First-principles data

1. CuInMg$_2$S$_4$(100) surface (I$\bar{4}$2m, no. 121), 14.0 Å film: hybrid DFT (HSE06) calculated band gap 2.27 eV
2. AgCu$_3$Ge$_4$P$_4$S$_4$ (R3m, no. 160): hybrid DFT (HSE06) calculated band gap 0.49 eV
3. MoNb$_5$(110) surface (P4/mmm, no. 123), 4.6 Å film: HISS calculated band gap 0.00 eV
4. AuNi$_2$Sn$_4$(11$\bar{2}$0) surface (R$\bar{3}$m, no. 166), 10.5 Å film: HSEsol calculated band gap 0.00 eV
5. CaSn$_2$Te$_3$ (Immm, no. 71): hybrid DFT (HSE06) calculated band gap 0.93 eV
6. SbSe2 (C2/m), sheet, 4 layers: HSE06+D3 calculated band gap 1.32 eV
7. BiLaY(100) surface (P4/nmm, no. 129), 9.2 Å film: hybrid DFT (HSE06) calculated band gap 0.00 eV
8. chalcopyrite As$_2$SiZn: DSH calculated band gap 1.74 eV; vs expt.: band gap 1.74 eV (chalcopyrite, 298 K, pseudodirect)
9. SSb$_2$Se$_2$ (Cm, no. 8): r2SCAN+D3(BJ) calculated band gap 0.53 eV; vs expt.: SSb2Se2 (alloy, Pnma): band gap 1.25 eV (nanostructure, optical absorption)
10. HgSe (Pmmn), (100) surface, 8.7 Å film: DFT-PBEsol calculated band gap 0.70 eV; vs expt.: bulk HgSe (F-43m): band gap 0.0 eV (zero-gap material)
11. Al$_4$Cu$_2$Ti$_3$(010) surface (C2/m, no. 12), 8.5 Å film: hybrid DFT (HSE06) calculated band gap 0.00 eV
12. InLaRu (P$\bar{6}$2m, no. 189): hybrid DFT (HSE06) calculated band gap 0.00 eV
13. PbSr$_3$Te$_4$ (P4/mmm, no. 123): N12-SX calculated band gap 1.88 eV
14. CdF$_6$Hf, (001) slab, about 8 Å thick, with H for the outermost F: optPBE-vdW calculated band gap 2.55 eV
15. Al$_2$Ni$_2$Zn(0001) surface (P$\bar{3}$m1, no. 164), 9.7 Å film: hybrid DFT (HSE06) calculated band gap 0.00 eV
16. InSnBi (I4mm), (100) surface, 9.0 Å film: HSEsol calculated band gap 0.00 eV
17. epsilon-FeHO$_2$(100) surface (Pmn2$_1$, no. 31), 8.3 Å film: hybrid DFT (HSE06) calculated band gap 2.56 eV
18. BiSe$_4$Te (P$\bar{1}$, no. 2), two-dimensional (2D) nanosheet, 2 layers: HSE06+D3(BJ) calculated band gap 0.00 eV
19. Pb$_4$S$_3$Se(010) surface (P2$_1$/m, no. 11), 6.3 Å film: DFT (r2SCAN) calculated band gap 0.87 eV
20. Ag$_3$Ti$_2$ (I4/mmm, no. 139): r2SCAN+D3(BJ)-ATM calculated band gap 0.00 eV
21. L12 GeNi$_3$: optPBE-vdW calculated band gap 0.00 eV
22. Pb$_4$Se$_4$SnTe(010) surface (Cm, no. 8), 8.7 Å film: hybrid DFT (HSE06) calculated band gap 1.41 eV; vs expt.: bulk Pb4Se4SnTe (alloy, Fm-3m): band gap 0.14 eV (300 K, handbook value)
23. CsCuS(100) surface (Cmcm, no. 63), 10.5 Å film: DFT-PBEsol calculated band gap 0.99 eV
24. CdGeNa$_2$O$_4$ (I$\bar{4}$, no. 82): hybrid DFT (HSE06) calculated band gap 3.80 eV